{"formula": "Sc5Cu5O13", "sg": "P1", "case": "Zn substituting for Cu (site 5 of 5), 1 in 10", "xc": "HSE06", "remark": "doubtful: the cells may be in different spin or electronic states, so their differences needn't come from the stated change", "calculated widest gap near the Fermi level [eV]": 0.875, "calculated gap between filled and empty levels [eV]": 0.875, "net spin moment of the cell [μB]": 3, "largest spin moment on one atom [μB]": 0.692}
{"formula": "Mg2SnSiN4", "sg": "I-42m", "case": "Al substituting for Si, 1-in-5 replacement", "xc": "HSE06", "calculated widest gap near the Fermi level [eV]": 2.588, "calculated gap between filled and empty levels [eV]": 0.000}
{"formula": "w-BN", "case": "Cr substituting for B, 1-in-24 replacement", "xc": "DD-RSH-CAM", "remark": "doubtful", "calculated widest gap near the Fermi level [eV]": 4.453, "measured": "undoped BN (hexagonal, P63/mmc): band gap 6.4 eV (approximate)"}
{"formula": "AlPS3Se", "sg": "P1", "xc": "M06-HF", "calculated widest gap near the Fermi level [eV]": 8.400, "calculated gap between filled and empty levels [eV]": 8.400}
{"formula": "CaO4Cl2", "case": "neutral Ca vacancy in a sheet, 28-atom cell", "xc": "TM", "calculated widest gap near the Fermi level [eV]": 2.065, "calculated gap between filled and empty levels [eV]": 0.000}
{"formula": "wolframite-type ScTaO4", "sg": "P2/c", "case": "Re substituting for Sc, 1-in-4 replacement", "xc": "HSE06", "calculated widest gap near the Fermi level [eV]": 2.107, "calculated gap between filled and empty levels [eV]": 1.258, "net spin moment of the cell [μB]": 2, "largest spin moment on one atom [μB]": 1.790}
{"formula": "NaAu3TiTe4", "sg": "P-43m", "case": "Se substituting for Te, 6.25% Se substitution", "xc": "r2SCAN+rVV10", "calculated widest gap near the Fermi level [eV]": 0.900, "calculated gap between filled and empty levels [eV]": 0.900}
{"formula": "KNb3O8", "sg": "Cmcm", "xc": "PBEsol", "calculated widest gap near the Fermi level [eV]": 2.671, "calculated gap between filled and empty levels [eV]": 2.671, "measured": "optical gap 3.06 eV (solid-state synthesis, photocatalyst powder)"}
{"formula": "Li2TaNbO6", "sg": "R3", "case": "Ti substituting for Ta, 1-in-4 replacement", "xc": "N12-SX", "calculated widest gap near the Fermi level [eV]": 4.171, "net spin moment of the cell [μB]": 1, "largest spin moment on one atom [μB]": 0.243}
{"formula": "CdHgZnTe3", "sg": "P3m1", "case": "Ga substituting for Zn (site 2 of 2), 1-in-8 replacement", "xc": "HSE06", "calculated widest gap near the Fermi level [eV]": 0.317, "calculated gap between filled and empty levels [eV]": 0.000}
{"formula": "NiTa2O6", "sg": "P42/mnm", "case": "C substituting for Ni, 1 in 4", "xc": "B3LYP", "calculated widest gap near the Fermi level [eV]": 4.443, "calculated gap between filled and empty levels [eV]": 4.443, "net spin moment of the cell [μB]": 6, "largest spin moment on one atom [μB]": 1.750}
{"formula": "Al3PAs2", "sg": "Pm", "case": "Te substituting for P (site 1 of 2), 1 in 8", "xc": "TM", "calculated widest gap near the Fermi level [eV]": 1.371, "calculated gap between filled and empty levels [eV]": 0.000}
{"formula": "CsCuZrSe3", "sg": "Cmcm", "case": "neutral Cs vacancy, cell size N_atoms = 36", "xc": "r²SCAN", "calculated widest gap near the Fermi level [eV]": 0.649, "calculated gap between filled and empty levels [eV]": 0.000}
{"formula": "AsOF", "sg": "Pna21", "xc": "HSE06+D3", "calculated widest gap near the Fermi level [eV]": 5.465, "calculated gap between filled and empty levels [eV]": 5.465}
{"formula": "SnTiO3", "sg": "Pm", "case": "Bi substituting for Sn, 1 in 6", "xc": "LDA", "calculated widest gap near the Fermi level [eV]": 1.339, "calculated gap between filled and empty levels [eV]": 0.000, "measured": "undoped SnTiO3 (R-3): band gap 1.82 eV (powder, diffuse reflectance)"}
{"formula": "ScAu3O6", "sg": "P-1", "xc": "DSH", "calculated widest gap near the Fermi level [eV]": 3.305, "calculated gap between filled and empty levels [eV]": 3.305}
{"formula": "Mg2Sc3GaO8", "sg": "Cm", "case": "neutral Ga-on-Sc antisite (site 1 of 3), cell size N_atoms = 28", "xc": "HSE06", "calculated widest gap near the Fermi level [eV]": 4.402, "calculated gap between filled and empty levels [eV]": 4.402}
{"formula": "NaErO2", "sg": "R-3m", "xc": "PBEsol+SOC", "remark": "doubtful", "calculated widest gap near the Fermi level [eV]": 0.204}
{"formula": "LiSO3F", "sg": "C2/m", "case": "Ni substituting for Li, 1-in-8 replacement", "xc": "HSE06", "calculated widest gap near the Fermi level [eV]": 3.421, "calculated gap between filled and empty levels [eV]": 3.421, "net spin moment of the cell [μB]": 1, "largest spin moment on one atom [μB]": 0.960}
{"formula": "corundum-type In2O3", "sg": "R-3c", "case": "Pd substituting for In, 1 in 12", "xc": "PBEsol", "calculated widest gap near the Fermi level [eV]": 0.767, "calculated gap between filled and empty levels [eV]": 0.000, "measured": "undoped In2O3 (rhombohedral (corundum-type), from the matched diffraction card and hexagonal indexing, R-3c): optical gap 3.08 eV (powder, UV-visible absorption)"}
{"formula": "beta-As2Te3", "sg": "R-3m", "case": "Pb substituting for Te (3-fold site), 1-in-21 replacement", "xc": "HSE06+D3(BJ)", "calculated widest gap near the Fermi level [eV]": 0.291, "calculated gap between filled and empty levels [eV]": 0.000, "measured": "undoped As2Te3 (amorphous): optical gap 0.83 eV (298 K, from (αħω)^1/2 extrapolation)"}
{"formula": "scheelite-type BaWO4", "sg": "I41/a", "case": "Ag substituting for W, 1 in 4", "xc": "LDA", "calculated widest gap near the Fermi level [eV]": 1.810, "calculated gap between filled and empty levels [eV]": 0.000}
{"formula": "wurtzite-derived Zn3MoN4", "case": "W substituting for Mo, 1-in-4 replacement", "xc": "HSE06", "calculated widest gap near the Fermi level [eV]": 3.439, "calculated gap between filled and empty levels [eV]": 3.439}
{"formula": "Cd2ZnS2Se", "sg": "R3", "case": "neutral S vacancy (next to 2 Cd and 2 Zn), cell size N_atoms = 48", "xc": "SCAN+rVV10", "calculated widest gap near the Fermi level [eV]": 1.538, "calculated gap between filled and empty levels [eV]": 1.538}
{"formula": "KSnF3", "sg": "R-3", "xc": "HSE06", "calculated widest gap near the Fermi level [eV]": 4.945, "calculated gap between filled and empty levels [eV]": 4.945}
{"formula": "Pb3Zr2TiO9", "sg": "P3m1", "case": "neutral Pb vacancy (site 1 of 3), cell size N_atoms = 30", "xc": "r²SCAN", "calculated widest gap near the Fermi level [eV]": 3.233, "calculated gap between filled and empty levels [eV]": 0.000}
{"formula": "half-Heusler NbCoGe", "xc": "HSE06", "calculated widest gap near the Fermi level [eV]": 1.648, "calculated gap between filled and empty levels [eV]": 1.648}
{"formula": "Ga2Al6As5Sb3", "sg": "Cm", "xc": "HSE06", "calculated widest gap near the Fermi level [eV]": 0.816, "calculated gap between filled and empty levels [eV]": 0.816}
{"formula": "In3Al3B2N8", "sg": "Cmm2", "case": "neutral N vacancy (site 4 of 4), 32-atom cell", "xc": "HSE06", "remark": "doubtful: a hybrid seldom loses a moment, so this one has probably kept a false state from its start", "calculated widest gap near the Fermi level [eV]": 1.690, "calculated gap between filled and empty levels [eV]": 0.000, "net spin moment of the cell [μB]": 0.000, "largest spin moment on one atom [μB]": 0.000}
{"formula": "SrSe2", "sg": "C2/c", "xc": "HSE06", "calculated widest gap near the Fermi level [eV]": 1.505, "calculated gap between filled and empty levels [eV]": 1.505}
{"formula": "Rb2Li4SbBi", "sg": "Pmm2", "case": "neutral Rb vacancy (site 2 of 2), cell size N_atoms = 32", "xc": "BEEF-vdW", "calculated widest gap near the Fermi level [eV]": 0.768, "calculated gap between filled and empty levels [eV]": 0.000}
{"formula": "HP3-SiS2", "case": "Pb substituting for Si, 25% Pb substitution", "xc": "PBEsol", "remark": "doubtful", "calculated widest gap near the Fermi level [eV]": 1.340}